{"formula": "CdCN2", "sg": "R-3m", "case": "+0.75% uniaxial strain along [1-100]", "xc": "r²SCAN", "volume [Å³/atom]": 13.4, "experimental value": "unstrained CdCN2 (R-3m): volume 13.10 Å³/atom (diffraction)"}
{"formula": "Al5P4As", "sg": "Imm2", "case": "at 4 GPa", "xc": "GGA-PBEsol", "volume [Å³/atom]": 20.0}
{"formula": "AsP5", "sg": "Cm", "xc": "r2SCAN+D3(BJ)-ATM", "volume [Å³/atom]": 20.7}
{"formula": "Cd2Zn3S4Se", "sg": "R3m", "xc": "r2SCAN+SOC", "volume [Å³/atom]": 22.4}
{"formula": "CaPdAu4", "sg": "Amm2", "xc": "r²SCAN", "volume [Å³/atom]": 20.1}
{"formula": "RhPSe", "sg": "P213", "xc": "PET-OMat-S (machine-learned potential)", "volume [Å³/atom]": 16.6}
{"formula": "In4AlSb5", "sg": "R3m", "xc": "r2SCAN+rVV10+SOC", "volume [Å³/atom]": 33.5}
{"formula": "Zr3Co", "sg": "Cmcm", "xc": "HSE03", "volume [Å³/atom]": 19.8, "experimental value": "volume 19.83 Å³/atom (diffraction)"}
{"formula": "CuAg", "sg": "P-6m2", "xc": "EAM (force field)", "volume [Å³/atom]": 14.9}
{"formula": "Si2GeSn", "sg": "P-4m2", "xc": "PET-OMAD-S (machine-learned potential)", "volume [Å³/atom]": 24.0}
{"formula": "Cs3OI", "sg": "Pm-3m", "xc": "r2SCAN+D4", "volume [Å³/atom]": 40.0}
{"formula": "NaIrS2", "sg": "P63/mmc", "xc": "PET-OMAD-S (machine-learned potential)", "volume [Å³/atom]": 17.7}
{"formula": "KAuSe2", "sg": "P4/mbm", "case": "-3% biaxial strain in the (100) plane", "xc": "HSE", "volume [Å³/atom]": 27.7, "experimental value": "unstrained KAuSe2 (P4/mbm): volume 27.16 Å³/atom (diffraction)"}
{"formula": "CdCuOS", "sg": "P4/nmm", "xc": "GGA-PBEsol", "volume [Å³/atom]": 15.8}
{"formula": "Sc2O3", "sg": "C2/m", "xc": "PET-OMat-S (machine-learned potential)", "volume [Å³/atom]": 12.3, "experimental value": "Sc2O3 (Ia-3): volume 11.80 Å³/atom (diffraction)"}
{"formula": "BaSn2O3", "sg": "C2/c", "xc": "MACE-MPA-0 (machine-learned potential)", "volume [Å³/atom]": 22.1}
{"formula": "RbCdSbCl6", "sg": "P312", "xc": "GGA-PBEsol", "volume [Å³/atom]": 32.4}
{"formula": "CuSbSn", "sg": "P4/nmm", "xc": "BEEF-vdW", "volume [Å³/atom]": 24.2}
{"formula": "SrCoO6Br", "sg": "P312", "xc": "PET-MAD-S 1.6+D3(BJ) (machine-learned potential)", "volume [Å³/atom]": 12.3}
{"formula": "InPbTe", "sg": "R-3m", "xc": "r2SCAN+rVV10", "volume [Å³/atom]": 37.6}
{"formula": "MoSi2-type Au2Al", "case": "(110) biaxial strain, ε = +2%", "xc": "GGA-PBEsol", "volume [Å³/atom]": 16.4}
{"formula": "LuSbO4", "sg": "P2/c", "xc": "GGA-PBEsol", "volume [Å³/atom]": 12.3}
{"formula": "CsRbLi2BrCl3", "sg": "Cm", "xc": "HSE", "volume [Å³/atom]": 30.1}
{"formula": "Mg2ZrS4", "sg": "C2/m", "xc": "LDA", "volume [Å³/atom]": 22.2}
{"formula": "TaPt6Al", "sg": "P4/mmm", "xc": "HSE", "volume [Å³/atom]": 15.1}
{"formula": "Mn2AlB2 MAB phase", "case": "(001) biaxial strain, ε = +3%", "xc": "HSEsol", "volume [Å³/atom]": 9.1, "experimental value": "unstrained Mn2AlB2 (Cmmm): volume 9.35 Å³/atom (diffraction)"}
{"formula": "chalcopyrite BeSiN2", "sg": "I-42d", "case": "(110) biaxial strain, ε = +1%", "xc": "r²SCAN", "volume [Å³/atom]": 8.5, "experimental value": "unstrained BeSiN2 (Pna21): volume 8.36 Å³/atom (diffraction)"}
{"formula": "Ba2CN2Br2", "sg": "C2/m", "case": "(001) biaxial strain, ε = -0.5%", "xc": "GGA-PBEsol", "volume [Å³/atom]": 25.7}
{"formula": "tetragonal SrTiO3", "xc": "PET-MAD-S 1.6 (machine-learned potential)", "volume [Å³/atom]": 11.9, "experimental value": "volume 11.84 Å³/atom (diffraction)"}
{"formula": "SrIn4", "sg": "I4/mmm", "xc": "HSE", "volume [Å³/atom]": 29.5}
{"formula": "K2Na2MgZn3P4", "sg": "Fmm2", "xc": "MACE-MPA-0 (machine-learned potential)", "volume [Å³/atom]": 22.1}
{"formula": "Sn2Cd3SeTe4", "sg": "R-3m", "xc": "rVV10", "volume [Å³/atom]": 29.9}